Task: estimate the HSE06 hybrid DFT result for As4CdGa4Se (R3m) (temperature: 300).
Answer: BTE-predicted c-direction phonon thermal conductivity κph at 300 K in HSE06 6.78 W/(m K)

Task: estimate the r2SCAN+rVV10 result for LiSiB (F-43m).
Answer: highest zone-centre vibrational wavenumber excluding the longitudinal-optical (LO) shift 637 1/cm, dS/dΩ of the strongest Raman line within 700–1400 cm⁻¹ 0.0 10⁻⁹ per cm and steradian and total Raman efficiency S_tot in the 700–1400 cm⁻¹ window without LO lines 0.0 10⁻⁹ per cm and steradian

Q: What does HSE06 hybrid DFT give for CLaO (C2/m)?
A: The theoretical Eg (direct) is 4.34 eV.

Q: What does Boltzmann equation in r2SCAN, with Sr's mass set to 22 give for GeO5SrZr (C2/c) (temperature: 300, mass of: Sr, mass: 22.0)?
A: The relative coherence contribution to the lattice thermal conductivity at 300 K (BTE, r2SCAN, one element's mass changed) is 22.07 %, the four-phonon scattering fraction for heat-carrying modes at 300 K from the Boltzmann transport equation with r2SCAN and an altered atomic mass for one element is 17.7 %, the phonon MFP at 50% κL accumulation at 300 K from the r2SCAN BTE with the atomic mass of one element modified is 7.2 nm, the lattice thermal conductivity along the a axis at 300 K from the Boltzmann transport equation in r2SCAN with the atomic mass of one element changed is 2.87 W/(m K), the κl,b (300 K, BTE, r2SCAN, mass substitution on one element) is 2.09 W/(m K) and the c-axis lattice thermal conductivity at 300 K from the Boltzmann transport equation in r2SCAN with the atomic mass of one element altered is 2.65 W/(m K).

Q: What does r2SCAN meta-GGA give for HoOsSc(11-20) (P-62m)?
A: The γ_surf is 1.36 J/m^2.

Task: estimate the r2SCAN+D4 result for 1T-TiSe2 (P-3m1).
Answer: formation energy from the elements -1.31 eV per atom

Task: estimate the r2SCAN, Reuss's bound at 300 K result for Mo3W (Pm-3n).
Answer: r2SCAN Reuss-averaged bulk modulus at 300 K 273.6 GPa

Q: What does PBEsol, with HSE06's band energies give for chalcopyrite GeP2Zn (I-42d) (carriers: holes)?
A: The relative contribution of acoustic modes to the resistivity of holes, to the nearest 5% is 15 % and the hole DOS effective mass from the HSE06 band structure is 0.48 mₑ.

Q: What does r2SCAN meta-GGA give for Ge2O7Sr3 (I4/mmm)?
A: The lattice thermal conductivity along the a axis at 300 K from the Boltzmann transport equation with r2SCAN is 9.10 W/(m K), the κph(300 K) parallel to b from the Peierls–Boltzmann equation at the r²SCAN level is 9.10 W/(m K), the κph ∥ c (300 K, BTE, r2SCAN) is 5.18 W/(m K), the phonon mean-free-path at a normalised accumulated thermal conductivity of 0.5 at 300 K (Peierls–Boltzmann equation, r²SCAN) is 32.0 nm, the mean κ_lat at 300 K with no phonon–isotope scattering (r2SCAN phonon BTE) is 7.83 W/(m K) and the four-phonon scattering fraction for heat-carrying modes at 300 K from the Boltzmann transport equation with r2SCAN is 5.9 %.

Q: What does r2SCAN+U give for Ca2Mn3O8 (C2/m) (remark: the magnetic order is undecided)?
A: The maximum magnetic moment on an individual atom is 2.64 μ_B, the saturation magnetization is 0.70 T and the energy advantage of parallel spin alignment over the best alternative arrangement is 0.0 meV per magnetic atom.
When Ca2Mn3O8 (C2/m) is measured, the ordered moment is 2 μB (for Mn, 4 K, neutron powder diffraction).

Task: estimate the r2SCAN meta-GGA result for the (11-1) surface of Ca2LaFe2GaO8 (Pm) (remark: may be polar).
Answer: γ_surf 1.34 J/m^2

Task: estimate the r2SCAN meta-GGA result for N2YZr (R-3m).
Answer: bulk modulus K 216 GPa